Calculated properties

At the PBEsol level, In₂AuTi [P4/mmm, #123] shows a volume per atom of 19 A^3/atom.
At the PBEsol level, ordered AgCdIn₀.₅Ga₀.₅ [Pm, #6] (+3.6% biaxial strain parallel to (001)) shows a volume per atom of 20 A^3/atom.
According to HSE06, AlPt₁₂Si₃ [P4/mmm, #123] has a volume per atom of 15 A^3/atom.
At the TM level, Rh [Fm-3m] (+1.2% uniaxial strain along [111]) shows a volume per atom of 14 A^3/atom. As measured, unstrained Rh (Fm-3m) has a volume of 13.75 Å³/atom (diffraction).
According to PBEsol, Ru3Ge4 [R-3m] has a volume per atom of 16 A^3/atom.
At the r2SCAN+D3(BJ) level, fcc Rn (relaxed from fcc) shows a volume per atom of 66 A^3/atom.
At the r2SCAN level, Fe₃Pb₄O₈Cl [P4/mmm, #123] (under an applied pressure of 3 GPa) shows a volume per atom of 14 A^3/atom. In experiments on Fe3Pb4O8Cl (P4mm) at ambient pressure, the volume is 14.70 Å³/atom (diffraction).
At the r2SCAN level, AlAgMg₂S₄ [Fmm2, #42] shows a volume per atom of 22 A^3/atom.
According to PBEsol, WNb₂HfO₁₀ [P4, #75] (under an applied pressure of 10 GPa) has a volume per atom of 12 A^3/atom.
At the r2SCAN level, Cd₃FeLu₄ [P4/mmm, #123] shows a volume per atom of 22 A^3/atom.
According to HSE06+D3, IF₅ [Cmc2₁, #36] has a volume per atom of 17 A^3/atom. As measured, IF5 (C2/c) has a volume of 15.91 Å³/atom (diffraction).
At the r2SCAN+D3(BJ) level, Xe [Im-3m, #229] shows a volume per atom of 63 A^3/atom.
At the r2SCAN level, Ga₆P₂NSb₃ [P3m1, #156] shows a volume per atom of 23 A^3/atom.
At the r2SCAN level, ZnCs₂GeSe₄ [P4/nbm, #125] shows a volume per atom of 32 A^3/atom.
At the PBEsol level, tetragonal VLaO₄ (-2% uniaxial deformation along [100]) shows a volume per atom of 15 A^3/atom. Measurements on unstrained VLaO4 (P21/c) find a volume of 13.90 Å³/atom (293 K, diffraction).
At the r2SCAN+rVV10 level, BiSeBr [P3m1] shows a volume per atom of 32 A^3/atom.
According to SevenNet-l3i5 (machine-learned potential), Ag₆Au₂Mn [P-1, #2] (-2% uniaxial deformation along [100]) has a volume per atom of 18 A^3/atom.
At the BEEF-vdW level, ordered Cd₀.₈Zn₀.₂S [I-4m2, #119] (-2.4% biaxial strain parallel to (001)) shows a volume per atom of 25 A^3/atom.
According to HSE06, Pd₃Se₄ [C2/m, #12] has a volume per atom of 19 A^3/atom.
At the PET-OMat-S (machine-learned potential) level, Cu₃SrBa₂As₃ [R32, #155] (+0.5% uniaxial deformation along [11-20]) shows a volume per atom of 25 A^3/atom.
According to rev-vdW-DF2, GeBi₂ [Pbam, #55] has a volume per atom of 33 A^3/atom.
According to PBEsol, MnF3 [Pm-3m] (no spin) has a volume per atom of 13 A^3/atom. In experiments on MnF3 (C2/c), the volume is 12.55 Å³/atom (diffraction).
According to HSE06, AlS [I4/mmm, #139] has a volume per atom of 17 A^3/atom.
At the PBEsol level, ordered Cs₀.₅Rb₀.₂₅K₀.₂₅CdSb [C2/m, #12] shows a volume per atom of 37 A^3/atom.